Calculated properties

r2SCAN run on La5Cd2Sn in I4/mcm finished: volume = 32.4 Å³ per atom
PBEsol run on tetragonal WCr₂PtC in P4/mmm finished: volume = 12.1 Å³ per atom
r2SCAN run on tetragonal NaLiSn₄Cl₁₀ in I422 finished: volume = 26.3 Å³ per atom
PBEsol run on cubic TaRhNi₄ in F4̄3m, biaxial ε_∥ = +2%, (111) plane finished: volume = 12.1 Å³ per atom
HSE06 run on Pt2Pd3Si4 in P3m1 finished: volume = 15.9 Å³ per atom
PBEsol run on rhombohedral Pb₃Cu₂SSe₄ in R3m finished: volume = 22.0 Å³ per atom
PBEsol run on InAlWO6 in P-31c, +2.4% biaxial strain in the (11-20) plane finished: volume = 11.3 Å³ per atom
PET-OMat-S (machine-learned potential) run on mu-Nb₆Co₇, uniaxial [0001] strain of -2% finished: volume = 13.6 Å³ per atom
r2SCAN+D3(BJ) run on trigonal LuHBrI in P3̄m1, P3̄m1 atomic arrangement with 15% mixed pairs finished: volume = 23.2 Å³ per atom
PBEsol run on orthorhombic GaAl₄As₄Sb in Imm2, biaxial ε_∥ = +1.5%, (001) plane finished: volume = 24.4 Å³ per atom
r2SCAN+rVV10 run on Zr3Se2Te4 in P-3m1 finished: volume = 29.1 Å³ per atom
r2SCAN run on tetragonal RuPt₆Ni in P4/mmm finished: volume = 14.7 Å³ per atom
r2SCAN run on orthorhombic Cs₃AuGe₄ in Pmmn finished: volume = 36.7 Å³ per atom [expt.: volume 35.69 Å³/atom (diffraction)]
PET-OMAD-S (machine-learned potential) run on hexagonal CaNiO₃ in P6₃mc finished: volume = 11.1 Å³ per atom
PET-OMat-S (machine-learned potential) run on trigonal Co₂AuCuSn₄ in P3̄m1 finished: volume = 19.0 Å³ per atom
PET-OMAD-S (machine-learned potential) run on BaYPd4 in F-43m finished: volume = 19.4 Å³ per atom
r2SCAN run on Mo2WRu4Co in C2/m, at 5 GPa finished: volume = 13.8 Å³ per atom
PET-MAD-S 1.6 (machine-learned potential) run on tetragonal CdHgZn₂S₄ in I4̄2m, uniaxial [001] strain of +2% finished: volume = 22.5 Å³ per atom
rev-vdW-DF2 run on Ti3S4Te2 in P-3m1 finished: volume = 21.4 Å³ per atom
PBEsol run on tetragonal In₄PN₂Sb in I4̄ finished: volume = 21.5 Å³ per atom
MACE-MPA-0 (machine-learned potential) run on trigonal RuIr₆Ag₃ in P3m1 finished: volume = 15.2 Å³ per atom
r2SCAN run on BiNi2GaO6 in R3, -2.4% biaxial strain in the (11-20) plane finished: volume = 10.3 Å³ per atom
PBEsol run on monoclinic Li₃MgIr₄Zn₄ in Cm finished: volume = 13.5 Å³ per atom
r2SCAN run on RhCo4NiGa2 in R-3m finished: volume = 11.9 Å³ per atom
SevenNet-l3i5 (machine-learned potential) run on rhombohedral Hf₈SiC₃ in R3̄m finished: volume = 18.4 Å³ per atom
r2SCAN+D3(BJ) run on Hf3TiSe8 in R-3m, at 4.5 GPa finished: volume = 22.6 Å³ per atom
PBEsol run on rhombohedral Y₃IrO in R3̄c finished: volume = 19.5 Å³ per atom
r2SCAN run on rhombohedral Y₂C₃N₆ in R3̄c finished: volume = 16.2 Å³ per atom
r2SCAN-L run on hexagonal Pt₂B in P6₃/mmc finished: volume = 13.1 Å³ per atom
r2SCAN run on YTi2Ge4 in Immm finished: volume = 18.5 Å³ per atom
r2SCAN+D3(BJ) run on C5FeO5 in C2/c, at 1 GPa finished: volume = 14.0 Å³ per atom [expt.: C5FeO5 (C2/c) at ambient pressure: volume 16.01 Å³/atom (diffraction)]
r2SCAN+D3(BJ) run on monoclinic C₃H₆O in P2₁/c finished: volume = 8.2 Å³ per atom [expt.: volume 8.25 Å³/atom (295 K, diffraction)]